## orthorhombic LiSr2Ge3 in Pnnm, orthorhombic
PBEsol results
unit cell dimension a: 11.01 Å
unit-cell edge length b: 11.73 Å
lattice parameter c: 4.562 Å

## trigonal Ta2VSi3C6 in P3m1, trigonal
PBE results
unit cell dimension a: 3.200 Å
lattice parameter c: 16.17 Å

## monoclinic ordered Sn0.5Si2.5N4 in Pm, monoclinic, substitutional O on the N site (site 4 of 8), 6.25% O doping
r²SCAN results
unit cell dimension a: 7.852 Å
unit-cell edge length b: 2.974 Å
lattice parameter c: 7.917 Å
⟨d⟩ from the doped site to its 2 NNs: 1.681 Å
per-atom volume change ΔV/V0: 1.656 %

## InB2N3 in P3m1
PBEsol results
unit cell dimension a: 2.847 Å
lattice parameter c: 14.80 Å

## hexagonal close-packed magnesium, Si on a lattice site, 2.78% Si doping
PBEsol results
unit cell dimension a: 3.166 Å
lattice parameter c: 5.097 Å
⟨d⟩ from the doped site to its 12 NNs: 3.099 Å
per-atom volume change ΔV/V0: -1.614 %

## TaPt2S4Se2 in P-3m1, P substituting for Se, 1 in 8
PBE+D3(BJ) results
unit cell dimension a: 3.543 Å
lattice parameter c: 15.63 Å
⟨d⟩ from the doped site to its 3 NNs: 2.372 Å
per-atom volume change ΔV/V0: -1.253 %

## hexagonal AuCuAl2O4 in P-6m2, hexagonal
r²SCAN results
unit cell dimension a: 2.875 Å
lattice parameter c: 11.76 Å

## tetragonal Ba2Mg in I4/mcm, tetragonal
PBEsol results
unit cell dimension a: 8.897 Å
lattice parameter c: 7.182 Å

## trigonal VTaNbC3 in P3m1, trigonal, substitutional Hf on the Nb site, 1 in every 4 substituted
r²SCAN results
unit cell dimension a: 3.122 Å
lattice parameter c: 7.524 Å
⟨d⟩ from the doped site to its 6 NNs: 2.253 Å
per-atom volume change ΔV/V0: 0.915 %

## Zr2S3Se in P3m1
PBE+D3(BJ) results
unit cell dimension a: 3.571 Å
lattice parameter c: 12.09 Å

## rhombohedral SrMgSe2 in R-3m, rhombohedral, -1.5% biaxial epitaxial strain on (0001), i.e. {111} referred to the cubic parent cell
PBEsol results
unit cell dimension a: 4.063 Å
lattice parameter c: 20.39 Å

## 6H-zinc sulphide in P63mc, hexagonal
PBE results
unit cell dimension a: 3.847 Å
lattice parameter c: 18.87 Å
measured: a = 3.82, c = 18.72 Å (6H)

## thortveitite-type indium disilicate
PBEsol results
unit cell dimension a: 6.634 Å
unit-cell edge length b: 8.658 Å
lattice parameter c: 4.731 Å
calculated density: 4.982 g/cm^3
average nearest-neighbor distance: 1.724 Å
average distance from In to its 6 nearest neighbors: 2.175 Å
measured: a = 6.626, b = 8.604, c = 4.707 Å (single crystal, 300 K, single-crystal X-ray diffraction, on the paper's own axes), density = 5112 kg/m³

## SnGeBi4Te8 in C2/m
rev-vdW-DF2 results
unit cell dimension a: 27.85 Å
unit-cell edge length b: 4.403 Å
lattice parameter c: 7.641 Å
calculated density: 7.290 g/cm^3
average nearest-neighbor distance: 3.070 Å
angle between the a and c axes of the conventional cell: 95.34 deg

## trigonal ordered PtS0.5Se1.5 in P3m1, trigonal, substitutional Sb on the S site, 1 in every 4 substituted
PBE+D3(BJ) results
unit cell dimension a: 3.747 Å
lattice parameter c: 9.676 Å
⟨d⟩ from the doped site to its 3 NNs: 2.650 Å
per-atom volume change ΔV/V0: 2.686 %

## tetragonal NbCrN in P4/nmm, tetragonal
PBE results
unit cell dimension a: 3.022 Å
lattice parameter c: 7.366 Å
measured: a = 3.037, c = 7.391 Å (Z-phase)

## orthorhombic ordered Ge0.5Si0.5O2 in C2221, orthorhombic
PBE results
unit cell dimension a: 7.173 Å
unit-cell edge length b: 7.181 Å
lattice parameter c: 7.111 Å
calculated density: 2.987 g/cm^3
average nearest-neighbor distance: 1.656 Å
shortest nearest-neighbor distance: 1.635 Å

## rhombohedral Ge2Si5 in R3m, rhombohedral
PBEsol results
unit cell dimension a: 3.886 Å
lattice parameter c: 66.61 Å

## orthorhombic SiWO4 in Cmmm, orthorhombic
PBEsol results
unit cell dimension a: 6.352 Å
unit-cell edge length b: 6.591 Å
lattice parameter c: 2.678 Å
calculated density: 8.175 g/cm^3
average nearest-neighbor distance: 1.811 Å
shortest nearest-neighbor distance: 1.767 Å

## monoclinic PtPdSi2 in P21/m, monoclinic
PBE results
unit cell dimension a: 5.628 Å
unit-cell edge length b: 3.574 Å
lattice parameter c: 6.075 Å
calculated density: 9.721 g/cm^3
average nearest-neighbor distance: 2.449 Å
angle between the a and c axes of the conventional cell: 90.15 deg

## cubic MgLu2Ga in Fm-3m, cubic
PBEsol results
unit cell dimension a: 7.046 Å
calculated density: 8.431 g/cm^3
average nearest-neighbor distance: 3.051 Å
shortest nearest-neighbor distance: 3.051 Å

## tetragonal YNi2Ge2 in I4/mmm, tetragonal
PBE results
unit cell dimension a: 4.067 Å
lattice parameter c: 9.834 Å
calculated density: 7.179 g/cm^3
average nearest-neighbor distance: 2.515 Å
shortest nearest-neighbor distance: 2.358 Å
measured: a = 4.042, c = 9.776 Å (ThCr2Si2 type)

## rhombohedral InAlSe3 in R32, rhombohedral
PBE results
unit cell dimension a: 6.755 Å
lattice parameter c: 18.09 Å
calculated density: 5.280 g/cm^3
average nearest-neighbor distance: 2.623 Å
shortest nearest-neighbor distance: 2.577 Å

## GeSb in P63/mmc
PBE results
unit cell dimension a: 4.014 Å
lattice parameter c: 7.146 Å
calculated density: 6.474 g/cm^3
average nearest-neighbor distance: 2.926 Å
average distance from Ge to its 6 nearest neighbors: 2.926 Å

## elpasolite cesium sodium yttrium fluoride in Fm-3m, cubic, substitutional Lu on the Y site, 1 in every 4 substituted
r²SCAN results
unit cell dimension a: 9.000 Å
⟨d⟩ from the doped site to its 6 NNs: 2.147 Å
per-atom volume change ΔV/V0: -0.424 %

## tetragonal Ni2TlS2 in I4/mmm, tetragonal, substitutional Mn on the Ni site, 1 in every 10 substituted
PBEsol results
unit cell dimension a: 3.708 Å
lattice parameter c: 12.66 Å
⟨d⟩ from the doped site to its 4 NNs: 2.181 Å
per-atom volume change ΔV/V0: 0.482 %

## In2Ga3AlN6 in P3m1
r²SCAN results
unit cell dimension a: 3.283 Å
lattice parameter c: 16.16 Å

## trigonal Ga2Al4PAs5 in P3m1, trigonal
LDA results
unit cell dimension a: 3.941 Å
lattice parameter c: 19.49 Å

## cubic Cu (copper) in Fm-3m, cubic, Ag on a lattice site, 1 in every 27 substituted
PBE results
unit cell dimension a: 3.655 Å
⟨d⟩ from the doped site to its 12 NNs: 2.627 Å
per-atom volume change ΔV/V0: 1.923 %

## orthorhombic CdSb (cadmium antimonide) in Pbca, orthorhombic
PBEsol results
unit cell dimension a: 6.443 Å
unit-cell edge length b: 8.258 Å
lattice parameter c: 8.547 Å
calculated density: 6.841 g/cm^3
average nearest-neighbor distance: 2.800 Å
shortest nearest-neighbor distance: 2.800 Å
measured: a = 6.47 Å (300 K, on the paper's own axes), density = 6.92 g/cm³ (300 K)

## In2AsSb in Cm
PBEsol results
unit cell dimension a: 6.349 Å
unit-cell edge length b: 5.684 Å
lattice parameter c: 6.287 Å
calculated density: 7.175 g/cm^3
average nearest-neighbor distance: 2.803 Å
angle between the a and c axes of the conventional cell: 119.6 deg

## BiSbSe2Te in C2/m
PBE+D3(BJ) results
unit cell dimension a: 19.36 Å
unit-cell edge length b: 4.167 Å
lattice parameter c: 7.235 Å
calculated density: 7.067 g/cm^3
average nearest-neighbor distance: 2.887 Å
angle between the a and c axes of the conventional cell: 97.07 deg